Simulation summary

tricalcium tungstate [R3] by G0W0 with spin-orbit coupling -> calculated band gap 5.57 eV [measured: Ca3WO6 (P21/c): band gap = 3.6 eV (powder, diffuse reflectance)]